Simulation summary

Calculations on Ti2Ir3Al (space group Cmmm) with r²SCAN yield a calculated VBM–CBM gap of 0.00 eV.
Calculations on Sr5Al5Bi (space group P-6m2) with r²SCAN yield a calculated VBM–CBM gap of 0.00 eV.
Calculations on Ca2MnTaO6 (space group P21/c) with HSE yield a calculated VBM–CBM gap of 1.90 eV.
Calculations on Ti2MoPd (space group P4/mmm) with r²SCAN yield a calculated VBM–CBM gap of 0.00 eV.
Calculations on TiTa2Fe3 (space group P4/mmm) with r²SCAN yield a calculated VBM–CBM gap of 0.00 eV.
Calculations on BaFe4InO7 (space group P21) with HSE yield a calculated VBM–CBM gap of 1.56 eV.
With HSE, we obtain for Ca2YSbO6 (space group Pc) a calculated VBM–CBM gap of 5.76 eV.
With r²SCAN, we obtain for LiLaSbH (space group P4/nmm) a calculated VBM–CBM gap of 0.40 eV.
Calculations on CaMgIr (space group P-62m) with r²SCAN yield a calculated VBM–CBM gap of 0.00 eV.
With HSE, we obtain for C9H13NO4 (space group P21) a calculated VBM–CBM gap of 5.46 eV.
With r2SCAN+rVV10, we obtain for Cs2TeI2Br4 (space group I4/mmm) a calculated VBM–CBM gap of 1.59 eV. Experiment gives Cs2TeI2Br4 (alloy, Fm-3m) an optical gap of 1.73 eV (300 K, UV-visible absorption onset).
Calculations on RbCo(SO4)2 (space group P-1) with HSE yield a calculated VBM–CBM gap of 2.71 eV.
With HSE, we obtain for Sr2CaUAs4 (space group P2/m) a calculated VBM–CBM gap of 0.00 eV.
Calculations on CrFe3 (space group Immm) with HSE yield a calculated VBM–CBM gap of 0.00 eV.
With HSE, we obtain for K3Nb8O21 (space group P63/mcm) a calculated VBM–CBM gap of 0.00 eV.
Calculations on RbK2AuO2 (space group Pnnm) with r²SCAN yield a calculated VBM–CBM gap of 2.31 eV.